DFT results

With DFT (r2SCAN), we obtain for the (511) face of pyrite-type ZnSe₂ (Pa-3) a surface energy of 0.3 J m-2.
With DFT (r2SCAN), we obtain for the (112) surface of TaMnPt2 (I4/mmm) an E_vac − E_F of 4.8 eV.
Calculations on Cu₂HgSiSeS₃ (Cm) with hybrid DFT (HSE06) yield a calculated minimum direct band gap of 1.39 eV.
With DFT (r2SCAN), we obtain for Sc₅Ru₃ (P6₃/mcm) a mean formation energy of a set of vacancies of 1.64 eV.
Calculations on ScCoC₂ (P4/nmm) with r2SCAN+rVV10 yield a calculated density of 5.35 g/cm³, a formation energy ΔE_cp relative to the most competing phases of 2 meV atom⁻¹, a cohesive energy of 6.53 eV per atom and a N(E_F) of 0.11 per eV per atom.
Calculations on MoCr4 (I4/m) with DFT (r2SCAN) yield a maximum magnetic moment on an individual atom of 2.32 μB, a magnetic polarization J of 0.00 T, an abs(P(E_F)) of 0.00 % and a min(E_non-FM) − E_FM of -226 meV per magnetic atom.
With DFT-PBEsol, we obtain for Li₂IrAl (F-43m) a magnetization M of 0.0 μB/atom.
Calculations on the point defect V_N× in Gd₂Zr₂N₃ (C2/m) with DFT (r2SCAN) yield a vacancy-induced change in total magnetic moment of 0.00 μB.
With r2SCAN, against HSE06's band edges, we obtain for the point defect N_O in Ca₂Bi₂O₅ (P-1) a donor depth below E_c of 2.17 eV, a depth of the deepest N level of 1.64 eV and an acceptor ionisation energy (E_A − E_V) of 1.64 eV.
With r2SCAN+D4, we obtain for Bi4Se3S3 (Pmc21) a vacuum level difference across the freestanding monolayer of 0.09 eV.
Calculations on the point defect V_Sr× in SrPdIn₂ (Cmcm) (strontium-rich environment) with DFT (r2SCAN) yield a ΔE_f of 2.4 eV.
Calculations on zinc-blende InBi with r2SCAN+rVV10 yield an average volume per atom of 38 A^3/atom. When InBi (P4/nmm) is measured, the volume is 29.88 Å³/atom (diffraction).
Calculations on La₄Co₃O₉ (Pnma) with r2SCAN (on a learned potential's structures, which DFT didn't relax again where its forces were small, with any size correction from that potential's own relaxations) yield an interstitial Cu migration barrier along the lowest-energy path of 0.337 eV.
With r2SCAN+rVV10, we obtain for β-PbF₂ a calculated density of 7.94 g/cm³, a formation energy ΔE_cp relative to the most competing phases of 13 meV atom⁻¹ and a cohesive energy of 4.18 eV per atom. As measured, it has a density of 7.66 g/cm³ (CaF2 type). As measured, PbF2 (phase not stated) has a cohesive energy of 244.2 kcal/mol (experimental atomization energy per formula unit).
With DFT (r2SCAN), we obtain for Pd₁₅SnB₈ (Cm) a magnetization M of 0.0 μB/atom.
Calculations on Cu₂GeO₃ (Cc) with DD-r2SCANH with spin-orbit coupling yield a calculated band gap of 1.8 eV.
Calculations on PbZr₂O₂ (I4/mmm) with DFT (r2SCAN) (remark: the magnetic order is undecided) yield a magnetization M of 0.0 μB/atom.
Calculations on NbNi₂Se₃ (P2₁/m) with DFT-PBEsol yield an average volume per atom of 19 A^3/atom.
With r2SCAN+U, we obtain for the point defect V_Fe× in FeSnF₆ (P-1) a vacancy-induced change in total magnetic moment of 4.42 μB.
With DFT (r2SCAN), we obtain for SrAg8Al4 (I4/mmm) a shear modulus of 31 GPa and a tensile modulus of 84 GPa.
With DFT (r2SCAN), we obtain for Y₂Fe₃Al (R-3m) a Wulff shape elongation of 1, a Wulff shape flatness of 1, a ⟨γ⟩_Wulff of 1.49 J m-2, a formation energy of a 5 nm nanoparticle of 0.081 eV per atom and a Wadell sphericity of the Wulff polyhedron of 0.97.
Calculations on LiBeBO3 (P-1) with r2SCAN+rVV10 yield a calculated density of 2.49 g/cm³, a formation energy ΔE_cp relative to the most competing phases of 22 meV atom⁻¹ and a cohesive energy of 6.11 eV per atom.
With a search for surface states (r2SCAN+rVV10), we obtain for Dy2S3 (Pnma) (remark: may differ on a face or cut of like energy; 4f levels left out) a calculated band gap narrowing due to unoccupied surface states of 0.00 eV, a calculated intrusion of filled surface bands into the bulk gap of 0.01 eV and a calculated total in-gap energy width of surface states of 0.01 eV.
Calculations on the (001) face of CsZn₄As₃ (P4/mmm) with the study of adsorption in HSE06+D4 (starting from r2SCAN's structures) yield an E_ads of CO (HSE06+D4) of -0.23 eV.